Calculated properties

Measurements on NaBr (Fm-3m) find a Young's modulus of 29 GPa and a longitudinal speed of sound of 3.28 km/s (at 298 K). Measurements on NaBr (rock salt, Fm-3m) find a shear modulus of 11.71 GPa (300 K, Hill average of single-crystal elastic constants, ultrasonic pulse), a Poisson's ratio of 0.264 (295 K, Hill average of single-crystal elastic constants, ultrasonic pulse) and a transverse speed of sound of 1.912 km/s (300 K, Hill average of single-crystal elastic constants, ultrasonic pulse).
Task: estimate the DFT (PBE) result for sodium bromide (space group No. 194) (started as P-62m).
Answer: total energy with respect to the CsCl structure type -93.03 meV per atom, G_Hill 8.75 GPa, Hill-averaged Young's modulus 22.74 GPa, Poisson's ratio (Voigt–Reuss–Hill average) 0.300, speed of sound (longitudinal, polycrystalline) 3.167 km/s and polycrystalline transverse sound velocity 1.694 km/s

Q: What does DFT (PBEsol) give for gallium bismuthide (space group No. 194) (remark: doubtful: it includes the strain energy of another functional's geometry)?
A: The total energy with respect to the CsCl structure type is 13.98 meV per atom.

Task: estimate the DFT-LDA result for L10 FeNi (remark: doubtful: it includes the strain energy of another functional's geometry).
Answer: total energy with respect to the CsCl structure type -177.6 meV per atom

Task: estimate the DFT (PBE) result for ordered W0.5Mo0.5 (space group No. 65) (remark: doubtful: it includes the strain energy of another functional's geometry).
Answer: total energy with respect to the CsCl structure type 6.04 meV per atom